Calculated properties

| Formula | Symmetry | Case | Functional | Volume [Å³ per atom] | experiment |
|---|---|---|---|---|---|
| antiperovskite ClNa3O | - | - | PBEsol+D3(BJ) | 17.2 | volume 18.18 Å³/atom (diffraction) |
| rhombohedral ordered Ge0.5Si2.5N4 | R-3m | - | PET-OMat-S (machine-learned potential) | 8.7 | - |
| K3Li3Bi2 | P-6m2 | - | MACE-MPA-0 (machine-learned potential) | 34.7 | - |
| orthorhombic Cs2O3Pb | Cmc21 | - | PBE | 23.6 | - |
| tetragonal Mg2N4SiSn | I-4 | +3% biaxial strain in the (100) plane | MACE-MPA-0+D3(BJ) (machine-learned potential) | 12.5 | - |
| rhombohedral Bi2CdZr | R-3m | - | PBE | 29.7 | - |
| hexagonal C3Mo2Ta | P-6m2 | -1.6% uniaxial strain along [0001] | PET-OMat-S (machine-learned potential) | 10.7 | - |
| Co3Ni2Si10 | C2/m | -1% uniaxial strain along [010] | GFN1-xTB (tight binding) | 14.0 | - |
| Ir3PdGeSi3 | Pm | - | LDA | 14.4 | - |
| Pd | Fm-3m | - | optB88-vdW | 15.2 | volume 14.75 Å³/atom (diffraction) |
| hcp Tl | - | - | revPBE+D3(BJ) | 29.6 | volume 28.57 Å³/atom (297 K, diffraction) |
| tetragonal Al2CoCu | P4/mmm | - | PBE | 12.5 | - |
| Rb2SnF6 | Fm-3m | - | PBEsol+D3 | 17.9 | - |
| La2FeScO6 | P4/mmm | at 5 GPa | PBE | 12.1 | - |
| tetragonal PbTe3Tl4 | I4/mcm | +0.75% biaxial strain in the (001) plane | PBEsol | 31.3 | unstrained PbTe3Tl4 (I4/mcm): volume 31.96 Å³/atom (diffraction) |
| orthorhombic ordered Mg0.5Zn0.5O | Cmmm | - | PBE+D3 | 12.7 | - |
| SnSi5C3Ge3 | P3m1 | -0.5% uniaxial strain along [0001] | GFN1-xTB (tight binding) | 17.1 | - |
| orthorhombic Co7Ni | Pmm2 | -1.5% biaxial strain in the (001) plane | MEAM (force field) | 10.9 | - |
| tetragonal Fe | I4/mmm | +2.4% uniaxial strain along [001] | r2SCAN | 11.6 | unstrained Fe (Im-3m): volume 11.76 Å³/atom (298 K, diffraction) |
| trigonal ordered In0.5Ga0.5Sb | P3m1 | - | LDA | 30.7 | - |
| monoclinic ordered ReS1.25Te0.75 | Pm | - | PBE+D3(BJ) | 19.8 | - |
| trigonal ordered W0.5Mo0.5N | P-3m1 | - | PBE | 10.2 | - |
| Ruddlesden-Popper O4Sr2Ti | I4/mmm | - | PBE | 13.9 | volume 13.58 Å³/atom (diffraction) |
| rock-salt SSc | - | +1% biaxial strain in the (001) plane | MACE-MPA-0 (machine-learned potential) | 17.9 | unstrained SSc (Fm-3m): volume 17.23 Å³/atom (diffraction) |
| 2H delafossite AlCuO2 | - | - | r2SCAN | 9.9 | volume 9.99 Å³/atom (diffraction) |
| orthorhombic O5Ta2 | Pmmn | +1% biaxial strain in the (100) plane | PET-OMat-S (machine-learned potential) | 14.3 | unstrained O5Ta2 (Pmmm): volume 12.73 Å³/atom (diffraction) |
| orthorhombic Ni5PdSn2 | Pmm2 | - | PBE | 13.6 | - |
| MgZn3Sb2S | P4/mmm | - | LDA | 23.0 | - |
| SnSi2O6 | C222 | - | PBEsol | 16.2 | - |
| hexagonal LiNa5Se6 | P-62m | -1.6% uniaxial strain along [001] | PBEsol | 24.2 | - |
| tetragonal PbS5Sn4 | I4/mmm | - | SCAN | 24.8 | - |
| MgAl3 | Cmmm | -3% biaxial strain in the (001) plane | PBE | 17.2 | - |